rutile-type RhO$_{2}$, (110) face, 6.3-Å-thick slab by r2SCAN+rVV10 (remark: doubtful: it includes the strain energy of another functional's geometry) → surface energy 1.69 J/m2
ZrOs2 (space group P63/mmc), (10-10) surface, 4.5 Å film by DFT-PBEsol → work function 4.01 eV
zinc titanium oxide ZnTiO$_{3}$ (space group #33), (010) face, 5.1-Å-thick slab by DFT-r2SCAN → ionization potential 6.83 eV
WMoS$_{2}$Te$_{2}$ (space group #156), arsenic atom occupying a tellurium lattice site (next to 3 W), substituted fraction x = 1/8 by r2SCAN+rVV10 (remark: doubtful: it includes the strain energy of another functional's geometry) → substitution energy 0.36 eV
titanium nickel germanide TiNiGe$_{2}$ (space group #31), (100) face, 7.7-Å-thick slab by PET-OMat-S (machine-learned potential) → surface energy 1.09 J/m2
Cd$_{2}$ZnS$_{2}$Se (space group #156), (11$\bar{2}$0) face, 4.1-Å-thick slab by PBE0@PBE → ionization potential 7.05 eV
In$_{2}$PAs (space group #156), (11$\bar{2}$0) face, 8.6-Å-thick slab by DFT-PBE → surface energy 0.42 J/m2
magnesium cadmium oxide Mg$_{3}$CdO$_{4}$ (space group #12), (010) face, 7.7-Å-thick slab by PBE0@PBE → ionization potential 6.19 eV
Ti-Au compound TiAu$_{2}$ (space group #139), (001) face, 4.2-Å-thick slab by DFT-PBEsol → density of states within about 0.2 eV of the Fermi level 1.258 states/eV per atom, spin polarisation near the Fermi level 32.56 %, largest spin moment on one atom 0.669 μB
Ga2AlInS6(010) surface (space group Cm), d_slab = 7.4 Å by HSE06@PBE → calculated band gap 1.75 eV
aluminum antimonide AlSb, thin (110)-oriented layer, t ≈ 13 Å, outermost Sb atoms replaced with P by DFT-PBE → electron affinity 4.36 eV
hafnium zirconium niobium telluride HfZrNbTe$_{6}$, bromine atom occupying a tellurium lattice site (next to 1 Hf and 2 Zr) in a sheet, substituted fraction x = 1/18 by DFT-PBEsol → lattice constant a 3.776 Å, lattice constant b 19.60 Å, height between the outermost atoms 3.711 Å, mean distance from the doped site to its 3 nearest neighbours 2.773 Å, change in area per atom -0.423 %
lithium aluminum gallium sulfide Li$_{3}$AlGa$_{2}$S$_{6}$ (space group #5), 2D sheet, 1-layer by PBE+D3(BJ) → ionization potential 6.98 eV
α-GeSe (space group #62), 2D sheet, 3-layer-thick film by rev-vdW-DF2 → mean distance to the nearest neighbour 2.565 Å, height between the outermost atoms 13.69 Å, mean spacing of the layers 5.549 Å
Ge2SiP3 (space group Cm), sheet, 1 layer by RPBE+D3 (remark: doubtful: it includes the strain energy of another functional's geometry) → formation energy 0.00 eV/atom
TiVGe$_{2}$Si$_{2}$ (space group #5) by DFT (LDA) → density of states within about 0.2 eV of the Fermi level 0.360 states/eV per atom
In$_{3}$GaSbP$_{3}$ (space group #160), neutral vacancy on the gallium sublattice, 32-site supercell by DFT-r2SCAN → mean outward shift of the defect site's first shell of neighbours -0.497 Å, largest shift of a host atom 2.137 Å
low cristobalite (SiO$_{2}$), (001) face, 8.9-Å-thick slab by DFT-PBEsol (remark: doubtful: it includes the strain energy of another functional's geometry) → surface energy 2.02 J/m2 [observed: SiO2 (phase not stated): mean surface energy = 0.287 J/m² (surface free energy in vacuo)]
WS2 (space group P63/mmc), sheet, 1 layer by HSE06@PBE → electron affinity 3.41 eV [observed: WS2 (R3m): electron affinity = 3.62 eV (film, 1 layer, inverse photoemission with UPS)]
Cd$_{2}$SeTe (space group #156), (11$\bar{2}$0) face, 8.9-Å-thick slab by DFT (LDA) (remark: doubtful: it includes the strain energy of another functional's geometry) → surface energy 0.36 J/m2
NbSiC$_{2}$ (space group #160) by DFT-PBEsol → lowest optical phonon at the zone centre (negative if imaginary) 136.9 cm⁻¹
monoclinic HfO$_{2}$, (001) face, 7.8-Å-thick slab by HSE06@PBE → calculated band gap 6.10 eV [observed: bulk HfO2 (monoclinic, P21/c): band gap = 5.7 eV]
Ag-Au-Zn compound Ag$_{7}$AuZn$_{8}$ (space group #221) by DFT-PBE → calculated band gap 0.00 eV
titanium telluride Ti$_{5}$Te$_{4}$ (space group #87), neutral interstitial nitrogen, Te-rich case, periodic cell with 27 atoms by DFT-PBEsol → formation energy -3.48 eV